DFT results

Compound	Symmetry	Case	Functional	Remark	Result	measured
Li₄MoFe₃P₄	Amm2, No. 38	-	revPBE	-	net magnetization 0.24 μB per atom	-
BiSbSeTe2	R3m	-	PBE+D3(BJ)	-	mean atomic volume 30.7 Å³ per atom	-
Sr₄Fe₆MoO₁₆	Fmm2, No. 42	-	PBE+U	-	largest on-site spin moment 4.200 Bohr magnetons	-
SrFe2ZrO6	R32	-	r²SCAN	-	net magnetization 0.91 μB per atom	-
TaWMoN₃	R3, No. 146	-	GGA-PBE	-	mean density of states in a window of roughly ±0.2 eV centred on EF 0.503 states/eV per atom; modulus of rigidity (Hill average) 185.5 GPa; Young's modulus (Voigt–Reuss–Hill average) 473.1 GPa; stiffness matrix element C11 610.3 GPa; stiffness matrix element C12 183.3 GPa; stiffness matrix element C13 216.8 GPa	-
HgCdSeTe	Amm2, No. 38	-	PET-OMat-S (machine-learned potential)	-	formation energy per atom -0.20 eV per atom	-
SiC	P6̄m2, No. 187	ε_[11̄00] = -2%, uniaxial	rev-vdW-DF2	-	mean atomic volume 13.6 Å³ per atom	unstrained SiC (24-layer polytype, R3m): volume = 10.37 Å³/atom (diffraction)
La4Mn5As8	Amm2	-	GGA-PBE	-	cell parameter a 5.853 Å; lattice constant b 5.848 Å; unit-cell parameter c 20.62 Å	-
Cs₂ClBr	R3̄m, No. 166	-	GGA-PBEsol	doubtful	hole eff. mass (directional harmonic avg.) 1.886 m₀	-
Cd2SSe	P3m1	+0.5% biaxial strain in the (0001) plane	GGA-PBEsol	-	cell parameter a 4.236 Å; unit-cell parameter c 20.57 Å; calculated density 5.235 g/cm³; mean nearest-neighbour (NN) spacing 2.570 Å; minimum first-shell coordination distance d_min of Cd 2.528 Å; maximum distance from Cd to its first-shell neighbors 2.642 Å	-
GdPd₃	Pm3̄m, No. 221	+0.8% equibiaxial strain in (110)	r²SCAN	-	Fermi velocity averaged over the Fermi surface 5.785 10⁵ m/s; largest on-site spin moment 6.821 Bohr magnetons	-
CdHg₄Se₅	I4̄m2, No. 119	-	PW91	-	computed bandgap energy 0.00 eV	-
Al₃PAsSb	P3m1, No. 156	-3% equibiaxial strain in (0001)	r²SCAN	-	cell parameter a 3.958 Å; unit-cell parameter c 10.19 Å; calculated density 3.708 g/cm³; mean nearest-neighbour (NN) spacing 2.430 Å; minimum first-shell coordination distance d_min of Al 2.373 Å; maximum distance from Al to its first-shell neighbors 2.651 Å	-
hexagonal LiI	-	-	GGA-PBE	-	hole eff. mass (directional harmonic avg.) 0.920 m₀	-
W₂AlN₃	Immm, No. 71	16 GPa	GGA-PBEsol	-	mean density of states in a window of roughly ±0.2 eV centred on EF 0.245 states/eV per atom	-
Pt₂NiGe₂	Amm2, No. 38	ε_[100] = +0.5%, uniaxial	GGA-PBE	-	mean density of states in a window of roughly ±0.2 eV centred on EF 0.431 states/eV per atom; strain energy per atom 0.144 meV atom⁻¹; σ (uniaxial, tension positive) 0.514 GPa	-